DFT results

HISS gives ordered Ta1.25Nb0.75C in Cm, No. 8 a density of states within about 0.4 eV of the Fermi level of 0.190 states/eV per atom.

DFT-r2SCAN predicts that Se substituting for Sn in alpha-Sn in Fd-3m (1 in 32) has a lattice constant a of 6.575 Å, a mean distance from the doped site to its 4 nearest neighbours of 2.851 Å and a change in volume per atom of 0.377 %.

MS2 gives a neutral Sr vacancy in SrPd2S4 in P21/m (28-atom cell) a calculated widest gap near the Fermi level of 1.077 eV and a calculated gap between filled and empty levels of 0.000 eV.

DFT-r2SCAN predicts that the point defect B_Si in Ge5Si in P2/m, No. 10 (1 in 8) has a lattice constant a of 6.852 Å, a lattice constant b of 3.955 Å, a lattice constant c of 9.692 Å, a mean distance from the doped site to its 4 nearest neighbours of 2.145 Å and a change in volume per atom of -1.763 %.

r²SCAN+rVV10 gives the point defect Fe_Ru in layered perovskite Sr2RuO4 (1 in 5) a net spin moment of the cell of 4 μB and a largest spin moment on one atom of 3.920 μB.

r²SCAN+SOC gives LaAuSi in P63/mmc a density of states within about 0.4 eV of the Fermi level of 0.479 states/eV per atom.

DFT-r2SCAN predicts that the point defect Ni_Si in epsilon-FeSi (1 in 16) (remark: doubtful: the moment doesn't fit the electron count, so bands are partly filled on this k-mesh) has a net spin moment of the cell of 21.55 μB and a largest spin moment on one atom of 2.194 μB.

PET-OMat-S (machine-learned potential) predicts that a neutral Na vacancy in NaHSe in Ama2 (24-atom cell, from the pure elements) has a defect formation energy of 2.62 eV.

DFT-r2SCAN predicts that SrCuGe in P4/nmm has a density of states within about 0.4 eV of the Fermi level of 0.486 states/eV per atom.

DFT-HSE06 gives the point defect P_As⁰ in Al6NP4As in Pm, No. 6 (48-atom cell) a calculated widest gap near the Fermi level of 0.988 eV and a calculated gap between filled and empty levels of 0.988 eV.

DFT-HSE06 predicts that the (001) facet of MgRh2Si in Cmcm, No. 63 (7.0 Å film) has a density of states within about 0.2 eV of the Fermi level of 0.341 states/eV per atom.

r²SCAN+SOC predicts that the (110) facet of YPtGa4 in Cmcm, No. 63 (12.2 Å film) (remark: doubtful: it includes the strain energy of another functional's geometry) has a surface energy of 1.22 J/m2.

HISS predicts that a neutral In vacancy (13-fold site) in Y5Ir2In4 in Pbam (44-atom cell) has a density of states within about 0.4 eV of the Fermi level of 0.426 states/eV per atom.

DFT-r2SCAN gives WIrRhAl in I4/mmm a bulk modulus of 282 GPa.

DFT-r2SCAN gives NbRh2Zn in I4/mmm, No. 139 a lattice constant a of 4.083 Å, a lattice constant c of 6.987 Å, a density of 10.38 g/cm³, a mean distance to the nearest neighbour of 2.687 Å and a shortest distance between two atoms of 2.687 Å.

DFT-PBEsol gives Ge substituting for Si in Co2AlSi2 in P-3m1 (1 in 18) a density of states within about 0.4 eV of the Fermi level of 0.338 states/eV per atom.

HSEsol predicts that Ti substituting for Zr in HfZrAg in I4mm (1 in 9) has a density of states within about 0.4 eV of the Fermi level of 0.370 states/eV per atom.

DFT-HSE06 predicts that SrLaAuGe in F-43m, No. 216 has a density of states within about 0.4 eV of the Fermi level of 0.230 states/eV per atom.

DD-RSH-CAM predicts that M'-YTaO4 has a calculated widest gap near the Fermi level of 7.053 eV and a calculated gap between filled and empty levels of 7.053 eV. Experimentally, it has an optical gap of 5.1 eV (at an unstated temperature, from absorption and luminescence, on a powder).

DFT-HSE06 predicts that NaMnCl3 in R-3 has a lattice constant a of 6.628 Å, a lattice constant c of 18.74 Å, a density of 2.575 g/cm³, a mean distance to the nearest neighbour of 2.575 Å and a shortest distance between two atoms of 2.530 Å. In the lab, it shows a = 6.591, c = 18.627 Å (diffraction) and a density of 2.62 g/cm³ (ilmenite type, 293 K, immersion in toluene).

DFT (LDA) gives the (11-20) facet of Cs2LiIrBr6 in P-3m1, No. 164 (11.2 Å film) an electron affinity of 3.92 eV.

DFT-r2SCAN predicts that the point defect V_Ni⁰ (next to 6 Fe, 2 Ni and 4 Pt) in MnFe4Pt3Ni4 in Pmmm, No. 47 (48-atom cell, from the pure elements) has a defect formation energy of 1.72 eV.

PBEsol+D3 predicts that In substituting for Si (site 1 of 2) in MgBeSi2P4 in I-4 (1 in 10) (remark: doubtful: the moment doesn't fit the electron count, so bands are partly filled on this k-mesh) has a net spin moment of the cell of 0.590 μB and a largest spin moment on one atom of 0.028 μB.

DFT-r2SCAN gives a neutral Au-on-Te antisite in Au2AgAlTe4 in I-42m (32-atom cell, from the pure elements) a defect formation energy of 1.28 eV.

DFT-HSE06 predicts that the (100) facet of MnFe3PtNi3 in Imm2, No. 44 (8.9 Å film) has a net moment of 2.10 μB/atom.

DFT-r2SCAN predicts that a thin film exposing the (110) face of MnRhTe (about 11 Å thick (on the ordered crystal's own axes), with Cd for the outermost Mn) has a work function of 4.42 eV.

HSEsol+SOC gives the (100) surface of Y2ZrP3 in I4/mmm (5.8 Å film) a density of states within about 0.2 eV of the Fermi level of 0.367 states/eV per atom.

r²SCAN+SOC gives the point defect W_Hf in ordered Hf0.2Ti0.8C in R-3m, No. 166 (1 in 4) a substitution energy of 1.38 eV.

PET-OMAD-S (machine-learned potential) gives CaPtAl4 in Cmcm, No. 63 a lowest optical phonon at the zone centre (negative if imaginary) of 85.89 cm⁻¹.

SCAN+rVV10 gives the point defect Nb_Al in MoAl12 in Im-3, No. 204 (1 in 48) a density of states within about 0.4 eV of the Fermi level of 0.346 states/eV per atom.

DFT-HSE06 predicts that the point defect V_K⁰ in KCu4S3 in P4/mmm, No. 123 (32-atom cell, from the pure elements) (remark: doubtful: it includes the strain energy of another functional's geometry) has a defect formation energy of 2.89 eV.

DFT-HSE06 predicts that the point defect V_N⁰ (site 4 of 4) in Zr8CN7 in P4/mmm, No. 123 (32-atom cell) has a density of states within about 0.4 eV of the Fermi level of 0.274 states/eV per atom.